Simulation summary

SmSF (R-3m, #166) by SOGGA → density of electronic states g(E) within roughly 0.2 eV on either side of the Fermi level 2.474 states/eV per atom, spin polarization around the Fermi energy 100 %, largest local spin magnetic moment μ_spin 5.129 μB
ZrCo2 (Fd-3m) by optB86b-vdW → density of electronic states g(E) within roughly 0.2 eV on either side of the Fermi level 1.255 states/eV per atom
RhV₃Hf₂ (R-3m, #166), +0.5% biaxial strain in the (0001) plane by hybrid DFT (HSE06) → density of electronic states g(E) within roughly 0.2 eV on either side of the Fermi level 0.272 states/eV per atom, strain energy 0.635 meV atom⁻¹, mean biaxial stress (tension positive) 1.335 GPa
Ru₃Mo (Pmm2, #25) by DFT (LDA) → density of electronic states g(E) within roughly 0.2 eV on either side of the Fermi level 0.918 states/eV per atom, average band velocity magnitude at EF 4.537 10⁵ m/s
ordered Ta₀.₅Nb₀.₅Se₄ (P422, #89) by DFT (LDA) → density of electronic states g(E) within roughly 0.2 eV on either side of the Fermi level 0.257 states/eV per atom
In₂CaSb (P4/mmm, #123), at 3 GPa by DFT (r2SCAN) → density of electronic states g(E) within roughly 0.2 eV on either side of the Fermi level 0.401 states/eV per atom
MgCuZn2Se4 (I-42m), +2% uniaxial strain along [100], other dimensions held by DFT (r2SCAN) → density of electronic states g(E) within roughly 0.2 eV on either side of the Fermi level 0.674 states/eV per atom, strain energy 2.100 meV atom⁻¹, uniaxial stress σ (positive in tension) 1.354 GPa
In (I4/mmm), +2% uniaxial strain along [001] by TM → density of electronic states g(E) within roughly 0.2 eV on either side of the Fermi level 0.409 states/eV per atom, average band velocity magnitude at EF 16.23 10⁵ m/s
NbCo2Ir (Fm-3m) by DFT (PBEsol) → density of electronic states g(E) within roughly 0.2 eV on either side of the Fermi level 1.991 states/eV per atom, average band velocity magnitude at EF 1.775 10⁵ m/s, spin polarization around the Fermi energy -65.39 %, largest local spin magnetic moment μ_spin 1.039 μB
GeSiC₃ (R3m, #160) by DFT (LDA) → density of electronic states g(E) within roughly 0.2 eV on either side of the Fermi level 0.127 states/eV per atom
TaZrSTe₃ (P3m1, #156) by SCAN+rVV10 → density of electronic states g(E) within roughly 0.2 eV on either side of the Fermi level 0.612 states/eV per atom
Ti4CuNi (P4/mmm), at 4 GPa by rVV10 → density of electronic states g(E) within roughly 0.2 eV on either side of the Fermi level 0.621 states/eV per atom
Co₃Ru₆Mo (P3m1, #156), +3% biaxial strain in the (10-10) plane, other dimensions held by hybrid DFT (HSE06) → density of electronic states g(E) within roughly 0.2 eV on either side of the Fermi level 0.554 states/eV per atom, spin polarization around the Fermi energy 5.87 %, largest local spin magnetic moment μ_spin 2.352 μB
CaYB2O6 (R-3) by WC (remark: doubtful: the average over energy may be far from the value at the Fermi level itself, and can even change the other way) → density of electronic states g(E) within roughly 0.2 eV on either side of the Fermi level 0.713 states/eV per atom
ZrHfI₄Cl₂ (C2, #5), -1% biaxial strain in the (001) plane by DFT (LDA) (remark: doubtful) → density of electronic states g(E) within roughly 0.2 eV on either side of the Fermi level 0.479 states/eV per atom
Sn₂CdNiU₂ (P-6m2, #187) by DFT (PBEsol) → density of electronic states g(E) within roughly 0.2 eV on either side of the Fermi level 1.535 states/eV per atom, spin polarization around the Fermi energy 32.36 %, largest local spin magnetic moment μ_spin 1.702 μB
Zn₂V₅Hf₃ (Amm2, #38) by DFT (PBEsol) → density of electronic states g(E) within roughly 0.2 eV on either side of the Fermi level 1.222 states/eV per atom, spin polarization around the Fermi energy -4.39 %, largest local spin magnetic moment μ_spin 0.868 μB
Cd₃N₂ (P-3m1, #164) by DFT (LDA) → density of electronic states g(E) within roughly 0.2 eV on either side of the Fermi level 0.096 states/eV per atom
In₃Pt₂ (P-3m1, #164), -2% uniaxial strain along [11-20] by DFT (PBEsol) → density of electronic states g(E) within roughly 0.2 eV on either side of the Fermi level 0.243 states/eV per atom, uniaxial stress σ (positive in tension) -1.882 GPa
Al₄Nb₂La (I4/mmm, #139) by DFT (PBEsol) → density of electronic states g(E) within roughly 0.2 eV on either side of the Fermi level 0.799 states/eV per atom, Voigt–Reuss–Hill shear modulus 57.46 GPa, E_Hill 146.4 GPa, elastic tensor component C11 191.6 GPa, elastic tensor component C12 78.53 GPa, elastic tensor component C13 70.20 GPa
TaBaO₃ (Pm-3m, #221) by OFR2 → density of electronic states g(E) within roughly 0.2 eV on either side of the Fermi level 0.234 states/eV per atom
AlAu₆La₂ (P-3m1, #164), -1.6% uniaxial strain along [0001] by DFT (PBEsol) → density of electronic states g(E) within roughly 0.2 eV on either side of the Fermi level 0.430 states/eV per atom, uniaxial stress σ (positive in tension) -1.025 GPa
CdAg₄La₅ (P4/mmm, #123), +2% biaxial strain in the (001) plane, other dimensions held by DFT (PBEsol) → density of electronic states g(E) within roughly 0.2 eV on either side of the Fermi level 1.133 states/eV per atom, mean biaxial stress (tension positive) 2.132 GPa
PtCo (Pmma, #51), at 20 GPa by hybrid DFT (HSE06) → density of electronic states g(E) within roughly 0.2 eV on either side of the Fermi level 0.371 states/eV per atom, spin polarization around the Fermi energy -38.27 %, largest local spin magnetic moment μ_spin 2.366 μB [experiment: PtCo (P4/mmm) at ambient pressure: ordered moment = 1.7 μB (powder, for Co, neutron diffraction)]
VMoP2 (P63/mmc), on the lattice of MnMoP2 by DFT (r2SCAN) → density of electronic states g(E) within roughly 0.2 eV on either side of the Fermi level 0.578 states/eV per atom, Voigt–Reuss–Hill shear modulus 132.4 GPa, E_Hill 327.3 GPa, elastic tensor component C11 297.2 GPa, elastic tensor component C12 97.08 GPa, elastic tensor component C13 180.9 GPa
Cr₇Si (Pm-3, #200) by DFT (PBEsol) → density of electronic states g(E) within roughly 0.2 eV on either side of the Fermi level 0.926 states/eV per atom
Al₂Pt₄MnCr (P4/mmm, #123) by DFT (r2SCAN) (remark: not the ground state) → density of electronic states g(E) within roughly 0.2 eV on either side of the Fermi level 0.412 states/eV per atom, spin polarization around the Fermi energy 44.53 %, Voigt–Reuss–Hill shear modulus 81.03 GPa, E_Hill 213.4 GPa, elastic tensor component C11 261.1 GPa, elastic tensor component C12 155.6 GPa
V2AuAl (I4/mmm) by DFT (LDA) → density of electronic states g(E) within roughly 0.2 eV on either side of the Fermi level 0.748 states/eV per atom
W₆TaNb₂ (C2/m, #12) by r2SCAN-L → density of electronic states g(E) within roughly 0.2 eV on either side of the Fermi level 0.427 states/eV per atom
PtNiHf₅Ti (Pmm2, #25) by optB86b-vdW → density of electronic states g(E) within roughly 0.2 eV on either side of the Fermi level 1.196 states/eV per atom
SnAg₃Cu₂ (Cmmm, #65) by DFT (r2SCAN) → density of electronic states g(E) within roughly 0.2 eV on either side of the Fermi level 0.277 states/eV per atom
Fe₂YGe₂ (I4/mmm, #139), +2.25% biaxial strain in the (001) plane, other dimensions held by MVS → density of electronic states g(E) within roughly 0.2 eV on either side of the Fermi level 0.758 states/eV per atom, spin polarization around the Fermi energy -59.72 %, largest local spin magnetic moment μ_spin 2.633 μB